When Ga3Mg4La [P4/mmm] is calculated with r2SCAN meta-GGA, the volume is 22.6 Å^3/atom. When Al2Ga5V5 [C2/m] is calculated with r2SCAN meta-GGA, the volume is 14.6 Å^3/atom. When Al8MgLa3 [R3m] is calculated with r2SCAN meta-GGA, the volume is 21.6 Å^3/atom. When Au2Zn8Sn [C2/m] is calculated with r2SCAN meta-GGA, the volume is 17.0 Å^3/atom. We ran r2SCAN meta-GGA on Os3CoY2 [R-3m] and found that its volume is 17.3 Å^3/atom. We ran r²SCAN+rVV10 on UPbRb2Se4 [P2/m] and found that its volume is 32.2 Å^3/atom. When VNiZnO4 [Imma] is calculated with r²SCAN+U, the volume is 10.4 Å^3/atom. We ran r²SCAN+rVV10 on C26H20N2 [C2] and found that its volume is 9.2 Å^3/atom. In the lab, it shows a volume of 9.93 Å³/atom (150 K, diffraction). When Al4Ag [Immm] is calculated with r2SCAN meta-GGA, the volume is 16.3 Å^3/atom. When Rh6YGe4 [P-6m2] is calculated with r2SCAN meta-GGA, the volume is 15.4 Å^3/atom. When ordered K0.5Na0.5FeI4 [C2/m] is calculated with r²SCAN+U+rVV10, the volume is 42.3 Å^3/atom. We ran r2SCAN meta-GGA on LaPt3Ga6 [P21/m] and found that its volume is 18.2 Å^3/atom. We ran r²SCAN+rVV10 on AuRbBr2Cl [I4/mmm] and found that its volume is 30.9 Å^3/atom. We ran r²SCAN+U on Np2UF11 [Ibam] and found that its volume is 17.8 Å^3/atom. We ran r²SCAN+U on Al2MnCoBa2F14 [C2/c] and found that its volume is 12.7 Å^3/atom. When Mo4Ta [I4/mmm] is calculated with r2SCAN meta-GGA, the volume is 16.1 Å^3/atom.